Simulation summary

Within DFT (PBEsol), KCrS2 (R-3m) is found to have a volume per atom of 19.6 Å^3/atom. When it is measured, the volume is 19.99 Å³/atom (diffraction).
Within DFT (PBE), Sn₃Cd₃Ni₂PtAg (No. 6) is found to have a heat of formation of -0.13 eV/atom.
Within SevenNet-0 (machine-learned potential), a neutral vacancy on the silicon sublattice (V(Si)) (site 3 of 3) in Ge₂Si₃ (No. 2) (Ge-rich environment, 30 atoms per supercell) is found to have an E_f of 1.83 eV.
bcc Fe (Im-3m) was studied in DFT (PBEsol), where its density of states within about 0.2 eV of the Fermi energy equals 0.960 states/eV per atom, its avg. Fermi velocity v_F equals 3.987 10⁵ m/s, its electron spin polarization in an energy window around E_F equals 47.42 % and its largest single-site spin moment (m_max) equals 2.185 Bohr magnetons. In the lab, it shows an ordered moment of 2.2 μB (bcc, for Fe, 0 K, neutron diffraction).
Within PET-MAD-S 1.6 (machine-learned potential), Sn₂Nb₂S₅ClSe₂ (No. 156) (mid pair) (remark: doubtful: it includes the strain energy of another functional's geometry) is found to have a defect pairing energy (negative when pairing is favourable) of 1.253 eV.
Within PBE+D3(BJ), a nanosheet of Mo₂S₂SeTe (No. 8) (1L) (remark: doubtful) is found to have a conduction band minimum below the vacuum level of 3.42 eV.
Within PBE0@PBE, Na₂BaS₂ (No. 164) is found to have a theoretical widest gap in the density of states around E_F of 4.661 eV and a theoretical E_LUMO − E_HOMO of 4.661 eV.
The (11-20) surface plane of GeSiCSn (No. 156) (d_slab = 3.7 Å) was studied in DFT (PBEsol), where its specific surface energy equals 0.85 J m⁻².
The (11-20) surface of MoRu (P-6m2) (5.5 Å film) was studied in DFT (PBE), where its WF equals 4.43 eV.
The (110) surface plane of CsCl-type CuY (d_slab = 4.8 Å) was studied in DFT (r2SCAN), where its density of states within about 0.2 eV of the Fermi energy equals 0.985 states/eV per atom.
ScInO3 (R-3) was studied in r2SCAN+rVV10, where its Debye temperature from elastic wave velocities equals 536.9 K.
TiCoO₃ (No. 148) was studied in r2SCAN+rVV10, where its largest single-site spin moment (m_max) equals 2.530 Bohr magnetons. Experiment gives TiCoO3 (R-3) an ordered moment of 3.08 μB (for Co, at 1.5 K, by neutron diffraction, on a powder).
Within DFT (PBEsol), the (100) surface plane of AlIn₄Sb₅ (No. 44) (d_slab = 9.1 Å) is found to have an ionisation energy of 4.65 eV.
The (11-20) surface of PtZnSn2 (P-3m1) (4.4 Å film) was studied in DFT (PBE), where its specific surface energy equals 0.66 J m⁻².
Within MACE-MPA-0 (machine-learned potential), the (110) surface plane of Al₂Ru (No. 139) (d_slab = 13.4 Å) is found to have a specific surface energy of 1.42 J m⁻².
ZnCdO₂ (No. 160) was studied in DFT (PBE), where its volume per atom equals 14.4 Å^3/atom.
CrB-type NiB was studied in DFT (r2SCAN), where its density of states within about 0.4 eV of the Fermi energy equals 0.305 states/eV per atom.
TaW3Mo2 (Amm2) was studied in DFT (r2SCAN), where its density of states within about 0.4 eV of the Fermi energy equals 0.419 states/eV per atom and its ΔH_mix relative to W₂Mo (Fmmm) and Ta₂Mo (Fmmm) equals -50.28 meV per atom.
The (010) surface plane of SiGe (No. 44) (19.4-Å-thick slab passivated with hydrogen) was studied in hybrid DFT (HSE06), where its conduction band minimum below the vacuum level equals 3.68 eV.
The (100) surface plane of Zr₂CaBaO₆ (No. 44) (d_slab = 8.8 Å) was studied in AM05 (remark: doubtful: it includes the strain energy of another functional's geometry), where its specific surface energy equals 1.16 J m⁻².
Bismuth substituting for titanium (Bi(Ti)) (site 2 of 2) in Ti₂ZrHfO₈ (No. 44) (substituted fraction x = 1/6) was studied in revTPSS (remark: doubtful), where its net spin magnetic moment per cell equals 0.333 Bohr magnetons and its largest single-site spin moment (m_max) equals 0.055 Bohr magnetons.
Within r2SCAN+D3(BJ), phosphorus substituting for arsenic (P(As)) (site 2 of 3) in Al₅InAs₆ (No. 164) (substituted fraction x = 1/18) is found to have a density of states within about 0.4 eV of the Fermi energy of 0.192 states/eV per atom.
The (001) surface plane of B20 CoSi (d_slab = 8.8 Å) was studied in DFT (PBEsol), where its specific surface energy equals 2.24 J m⁻².
Within r2SCAN+rVV10, gallium substituting for platinum (Ga(Pt)) in PtCs₂I₆ (No. 225) (substituted fraction x = 1/4) (remark: doubtful) is found to have a net spin magnetic moment per cell of 0.498 Bohr magnetons and a largest single-site spin moment (m_max) of 0.031 Bohr magnetons.